Computed values

With DFT (PBEsol), we obtain for tetragonal AlGa₂P₃ (#119) a cell volume per atom of 20.2 A^3/atom.
With DFT (PBEsol), we obtain for zinc blende magnesium selenide a cell volume per atom of 26.1 A^3/atom.
Calculations on rock salt scandium monosulfide (+0.75% uniaxial strain along [110]) with PET-MAD-S 1.6 (machine-learned potential) yield a cell volume per atom of 17.8 A^3/atom. As measured, unstrained ScS (Fm-3m) has a volume of 17.23 Å³/atom (diffraction).
Calculations on tetragonal Hg₄SeTe₃ (#115) with Stillinger-Weber (force field) yield a cell volume per atom of 32.3 A^3/atom.
Calculations on fcc lanthanum with r2SCAN meta-GGA yield a cell volume per atom of 36.7 A^3/atom. Measurements on La (Fm-3m) find a volume of 37.03 Å³/atom (diffraction).
Calculations on tetragonal rubidium (Rb) (#139) with rev-vdW-DF2 yield a cell volume per atom of 85.6 A^3/atom. Experiment gives Rb (Im-3m) a volume of 88.14 Å³/atom (77 K, diffraction).
Calculations on Be2C (Fm-3m) (+0.8% uniaxial strain along [111]) with DFT (PBEsol) yield a cell volume per atom of 6.7 A^3/atom. In the lab, unstrained Be2C (Fm-3m) shows a volume of 6.77 Å³/atom (diffraction).
Calculations on BSb (F-43m) with PET-OMAD-S (machine-learned potential) yield a cell volume per atom of 17.8 A^3/atom.
With r2SCAN meta-GGA, we obtain for cubic CaLi (#221) a cell volume per atom of 32.1 A^3/atom.
Calculations on CrB-type nickel monoboride (at 3 GPa) with DFT (PBEsol) yield a cell volume per atom of 7.8 A^3/atom. In experiments on NiB (Cmcm) at ambient pressure, the volume is 8.02 Å³/atom (diffraction).
With LAK, we obtain for YGaN2 (P-4m2) (-0.75% biaxial strain in the (110) plane) a cell volume per atom of 15.0 A^3/atom.
Calculations on C54 titanium disilicide (#70) (-1.5% uniaxial strain along [010]) with PET-OMat-S (machine-learned potential) yield a cell volume per atom of 14.0 A^3/atom. In experiments on unstrained TiSi2 (Fddd), the volume is 14.14 Å³/atom (diffraction).
Calculations on trigonal C₂Ta₃V (#156) with r2SCAN meta-GGA yield a cell volume per atom of 13.1 A^3/atom.
Calculations on shandite-type Ni3Sn2S2 (R-3m) (+1.5% biaxial strain in the (0001) plane) with PET-OMat-S (machine-learned potential) yield a cell volume per atom of 16.9 A^3/atom. In experiments on unstrained Ni3Sn2S2 (R-3m), the volume is 16.25 Å³/atom (diffraction).
With DFT (PBEsol), we obtain for rock salt tantalum monocarbide (at 5 GPa) a cell volume per atom of 10.8 A^3/atom. As measured, TaC (Fm-3m) at ambient pressure has a volume of 11.04 Å³/atom (diffraction).
Calculations on tetragonal As₂GaIn₂P (#119) with DFT-LDA yield a cell volume per atom of 24.6 A^3/atom.
Calculations on tetragonal Cl₂LiNa (#123) with DFT (PBEsol) yield a cell volume per atom of 19.3 A^3/atom.
With Stillinger-Weber (force field), we obtain for tetragonal SSeZn₂ (#115) (-1% biaxial strain in the (001) plane) a cell volume per atom of 21.3 A^3/atom.
With r²SCAN+D3(BJ), we obtain for brucite H₂MgO₂ (#164) a cell volume per atom of 7.7 A^3/atom. When it is measured, the volume is 8.20 Å³/atom (diffraction).
Calculations on alpha-beryllium sulphate (-1% biaxial strain in the (001) plane) with SevenNet-l3i5 (machine-learned potential) yield a cell volume per atom of 12.3 A^3/atom. Experimentally, unstrained BeSO4 (I-4) has a volume of 11.59 Å³/atom (diffraction).
With DFT (PBEsol), we obtain for rock-salt CaO (Fm-3m) a cell volume per atom of 13.6 A^3/atom. When CaO (Fm-3m) is measured, the volume is 13.94 Å³/atom (298 K, diffraction).
Calculations on cubic BAs (F-43m) (+2.4% biaxial strain in the (111) plane) with PBE+D2 yield a cell volume per atom of 14.2 A^3/atom. In experiments on unstrained BAs (F-43m), the volume is 13.63 Å³/atom (diffraction).
With DFT-LDA, we obtain for rhombohedral Ga₃GeH₃Si₂Sr₃ (#146) a cell volume per atom of 17.6 A^3/atom.
With PET-MAD-S 1.6 (machine-learned potential), we obtain for antifluorite sodium selenide a cell volume per atom of 25.9 A^3/atom. In the lab, it shows a volume of 26.31 Å³/atom (diffraction).